DFT results

Ba2Au6Si3 in P-62m; DFT-r2SCAN; reflectivity for light of wavelength 450 nm 42 %; reflectivity for light of wavelength 550 nm 46 %; reflectivity for light of wavelength 633 nm 53 %; reflectivity for light of wavelength 650 nm 53 %
PbCuHgO₄ in Imma; r²SCAN+U; average Bader charge of Pb 2.09 e; average Bader charge of Cu 1.22 e; average Bader charge of Hg 1.01 e; average Bader charge of O -1.08 e
Cs₃YBi₂S₆ in C2/m; r²SCAN shifted to the HSE06 gap with spin–orbit coupling; calculated onset–gap separation (E_onset − E_gap) 0.29 eV; threshold energy for direct absorption of 10 per micrometer 2.58 eV; direct-transition absorption coefficient α(589 nm) 0.00 per μm; theoretical maximum power conversion efficiency of a 0.5 μm thick solar cell from direct absorption 13.8 %
Ti2NbFe5B2 in P4/mbm; DFT-r2SCAN; formation energy from the elements -0.2 eV per atom
NaAgCuF5 in C2/c; DFT-r2SCAN; effective mass of electrons 2.50 mₑ
Sc₄BiPSe₂ in P2/m; DFT-r2SCAN; average Bader charge of Sc 1.62 e; average Bader charge of Bi -1.51 e; average Bader charge of P -1.98 e; average Bader charge of Se -1.49 e
PbSiO₃ in P2/c; DFT-r2SCAN; volume 15 Å³ per atom; vs lab value: volume 14.93 Å³/atom (diffraction)
Tb₃FeGaS₇ in P6₃; DFT-r2SCAN; average spin moment per Fe atom including induced moments 3.88 μ_B
AgAu₁₀Ga₂ in Fmmm; DFT-r2SCAN; volume 19 Å³ per atom
Sc₃CuSn₃ in C2/m; DFT-r2SCAN; hydrostatic bulk modulus 79.8 GPa
Rb₂PbF₄ in Pbam; r²SCAN shifted to the HSE06 gap; long-wavelength limit of the optical refractive index n∞ 1.56; high-frequency dielectric constant 2.45; refractive index at a wavelength of 589 nm 1.58; long-wavelength Δn 0.020; optical anisotropy Δn (589 nm) 0.021; constringence 42
La₃As₂O₇Br in P4₂/mnm; DFT-r2SCAN; energy above hull (E_hull) 0.0 meV atom⁻¹; energy of cohesion 5.81 eV per atom; density 5.25 g/cc
Sc₅InGa₂ in I4/mcm; DFT-r2SCAN; resistivity × MFP, worst axis 72.2 ×10⁻¹⁶ Ω m²; degree of transport spin polarisation 11 %
Y₂AuGa₂ in C2/m; DFT-r2SCAN (remark: metallic, and in good metals electrons carry most of the heat); Pugh's ductility index (B/G) 1.69; speed of sound (longitudinal) 4.46 km s⁻¹; shear sound velocity 2.56 km s⁻¹; mean sound velocity vm 2.84 km s⁻¹; characteristic Debye temperature Θ 303 K; κph,min 0.68 W m-1 K-1
Na2LiMn(CO3)(PO4) in P21/m; r²SCAN+U; energy above hull (E_hull) 30 meV atom⁻¹; density 2.85 g/cc
LaNb₂Os₂ in I4/mmm; DFT-r2SCAN; volume 21 Å³ per atom